1. trigonal elemental selenium, +2% biaxial strain in the (11-20) plane: PBEsol+D3(BJ) computed bandgap 0.2 eV; vs expt.: unstrained Se (grey (trigonal), P3121): band gap = 1.8 eV
2. trigonal Hg2ZnS3 (P3m1), on the lattice of Cd2ZnS3: HSE computed bandgap 1.0 eV
3. 8H-carborundum: HSE06@PBE computed bandgap 2.7 eV; vs expt.: band gap = 2.8 eV (8-layer polytype, optical)
4. CaGe2O5 (P-1), -1.5% uniaxial strain along [010]: r²SCAN computed bandgap 3.0 eV
5. trigonal Ge2As2Te5 (P-3m1), at 1 GPa: HSE06@PBE computed bandgap 0.4 eV
6. rhombohedral ordered Al0.5Ga1.5O3 (R3), +1.5% biaxial strain in the (0001) plane: GGA-PBE computed bandgap 2.7 eV; vs expt.: Al0.5Ga1.5O3 (alloy, monoclinic beta, C2/m): band gap = 5.15 eV (film, XPS energy loss onset)
7. periclase (magnesium monoxide), +1.5% uniaxial strain along [110]: GGA-PBE computed bandgap 4.3 eV; vs expt.: unstrained MgO (Fm-3m): band gap = 7.8 eV (direct)
8. γ-trisilicon tetranitride (Fd-3m), -1.6% biaxial strain in the (001) plane: LDA computed bandgap 3.2 eV; vs expt.: unstrained Si3N4 (c (cubic), Fd-3m): band gap = 4.8 eV
9. tetragonal SnSi2Ge3 (I-4m2), +1.5% biaxial strain in the (001) plane: PBE0 computed bandgap 1.2 eV
10. PtPdNi2Si2 (P3m1): GGA-PBE computed bandgap 0.0 eV
11. wurtzite AlN (P63mc): HSE computed bandgap 5.7 eV; vs expt.: band gap = 6.2 eV (2H, 300 K)
12. rhombohedral RbBe2BO3F2 (R32): HSE06@PBE computed bandgap 7.7 eV; vs expt.: optical gap = 8.18 eV (UV absorption edge)